First-principles data

formula & space group & system & theory & calculated electronic band gap [eV] & experiment \\
\hline
Se & P3121 & - & HSE06+D3(BJ) & 1.1 & band gap = 1.8 eV (0 K) \\
ordered WS$_{0.75}$Te$_{1.25}$ & P3m1, trigonal & - & DFT (LDA) & 0.2 & - \\
GaY$_2$BN$_4$ & P3m1, trigonal & at 3 GPa & HSE06@PBE & 1.6 & - \\
In3Al2GaSe4Te2 & - & sheet, +3% uniaxial strain along a shortest lattice vector & GLLB-SC & 2.6 & - \\
paraelectric antimony sulfoiodide & Pnma, orthorhombic & +1.2% uniaxial strain along [010] & HSE06@PBE & 2.3 & unstrained SbSI (paraelectric orthorhombic Pnma): band gap = 1.89 eV (single crystal, 300 K, optical absorption spectroscopy) \\
zinc-blende GaP & F-43m & - & HSE06@PBE & 2.2 & band gap = 2.26 eV (zinc blende, indirect) \\
CdSnMg$_2$O$_4$ & P4/mmm, tetragonal & - & DFT-r2SCAN & 0.0 & - \\
TiZrPb$_2$S$_6$ & Amm2, orthorhombic & - & DFT-HSE06 & 1.3 & - \\